First-principles data

r2SCAN run on Ba3HfIrO18Ta4Tl3 (P-3m1) finished: energy of formation = -2.71 eV/atom
r2SCAN run on Ga2O5Ta (Pca2_1) finished: energy of formation = -2.42 eV/atom
r²SCAN+U run on Ca4O7V3 (R-3m) finished: energy of formation = -2.79 eV/atom
r2SCAN run on NbFeGe (P4/nmm) finished: energy of formation = -0.37 eV/atom
r2SCAN run on Ni2SiTa (Imm2) finished: energy of formation = -0.53 eV/atom
r²SCAN+rVV10 run on In2MoRuSe6 (P-1) finished: energy of formation = -0.58 eV/atom
r2SCAN run on As4ScSr3Y (P4/nmm) finished: energy of formation = -1.19 eV/atom
r2SCAN run on AgCaTe2 (P1) finished: energy of formation = -0.98 eV/atom
r²SCAN+U run on NiO6W2 (Immm) finished: energy of formation = -1.85 eV/atom
r²SCAN+rVV10 run on NiS5Sb2Zn (Pm) finished: energy of formation = -0.37 eV/atom
HSE06 run on O4SiW (C2/m) finished: energy of formation = -2.29 eV/atom
r2SCAN run on NdYSc2O6 (P42/nmc) finished: energy of formation = -3.77 eV/atom
vdW-DF3-opt2 run on Al2AsMgSbSe4 (R-3m) finished: energy of formation = -0.74 eV/atom
r2SCAN run on LaSi3Sn3 (P-3) finished: energy of formation = -0.29 eV/atom
r2SCAN run on NiAl2ZrN4 (Pmn21) finished: energy of formation = -1.13 eV/atom
r2SCAN run on Cu4O4Ta (P2/c) finished: energy of formation = -1.37 eV/atom
r2SCAN run on Cu2S2SeSi (Imm2) finished: energy of formation = -0.49 eV/atom
r²SCAN+U run on AuCrF3 (P4mm) finished: energy of formation = -2.36 eV/atom
r²SCAN+U+rVV10 run on BiLa2NiO6 (P-1) finished: energy of formation = -2.51 eV/atom
r2SCAN run on HfPt6In (Fm-3m) finished: energy of formation = -0.80 eV/atom
r²SCAN+rVV10 run on Cu5InSe4 (P3m1) finished: energy of formation = -0.25 eV/atom
r2SCAN run on Al3CrGe3Mo2 (Fdd2) finished: energy of formation = -0.21 eV/atom
r²SCAN+U run on AsNiO4 (P2_1/c) finished: energy of formation = -1.20 eV/atom
r2SCAN run on NbO6SrW (P4/nmm) finished: energy of formation = -2.84 eV/atom
r²SCAN+U run on Fe22O40Zn7 (Cm) finished: energy of formation = -1.69 eV/atom
r2SCAN run on chromium(III) sulfide (R-3c) finished: energy of formation = -1.04 eV/atom; vs experimental value: Cr2S3 (phase not stated): formation enthalpy = -432.3 kJ/mol (298.15 K)
r²SCAN+rVV10 run on GeTe4Tm2 (P1) finished: energy of formation = -1.17 eV/atom
r2SCAN run on Fe3RhSc2 (R-3m) finished: energy of formation = -0.39 eV/atom
r2SCAN run on Ga5Al3As8 (P-4) finished: energy of formation = -0.52 eV/atom
r²SCAN+rVV10 run on BeGaP3Si (P1) finished: energy of formation = -0.46 eV/atom
r2SCAN run on Co2GaTi (I4/mmm) finished: energy of formation = -0.51 eV/atom; vs experimental value: Co2GaTi (Fm-3m): formation enthalpy = -216.8 kJ/mol (powder, 298 K, high-temperature direct synthesis calorimetry)
r²SCAN+rVV10 run on copper(II) phosphide (P2_1/c), ISPIN = 1 finished: energy of formation = 0.02 eV/atom